Simulation summary

- K2NiF4-type Ba2O4Sn, (001) face, 19.9 Å film: HSE06@PBE theoretical E_gap 3.99 eV
- trigonal ordered Ga0.5Al0.5BN2 (P3m1, trigonal), (11-20) face, 4.3 Å film: PBE0@PBE theoretical E_gap 3.53 eV
- chalcostibite CuSbS2 (Pnma): DFT-HSE06 theoretical E_gap 1.65 eV; vs observed: band gap 1.5 eV (approximate)
- monoclinic InSn (C2/m, monoclinic): WC theoretical E_gap 0.00 eV; vs observed: InSn (phase not stated): band gap 0 eV (a metal, no gap)
- KNa3Ga6 (I4mm): DFT (LDA) theoretical E_gap 0.00 eV
- epsilon-InSe, 2D slab, 2 layers: PBE0@PBE theoretical E_gap 2.23 eV; vs observed: InSe (P-6m2): optical gap 1.9 eV (film, 2 layers, 300 K, photoluminescence)
- monoclinic Al2In2N3P (Cm, monoclinic), (010) face, 8.8 Å film: DFT-HSE06 theoretical E_gap 1.91 eV
- rhombohedral Ca3MgTe8 (R-3, rhombohedral): DFT-PBEsol theoretical E_gap 1.58 eV
- HfTiZr2O8 (C222): PBE+U theoretical E_gap 3.17 eV
- orthorhombic KNaTe (Pnma, orthorhombic), (001) face, 4.7 Å film: HSE06@PBE theoretical E_gap 2.50 eV
- cubic AuBi2 (Fm-3m, cubic): DFT-PBE theoretical E_gap 0.00 eV
- monoclinic ordered ZnGe0.5Si0.5N2 (Pc, monoclinic): DFT-PBE theoretical E_gap 2.44 eV
- tetragonal ordered Al0.5Ga0.5Sb (P-4m2, tetragonal): PBE0 theoretical E_gap 1.79 eV
- ilmenite CdO3Sn: PBE0@PBE theoretical E_gap 3.44 eV; vs observed: band gap 3.07 eV (ilmenite)
- beta-Ge3N4 (P63/m): PBE+D3 theoretical E_gap 1.76 eV
- corundum-type O3V2: DFT-PBE theoretical E_gap 0.00 eV; vs observed: O3V2 (C2/c): band gap 0.6 eV (at an unstated temperature)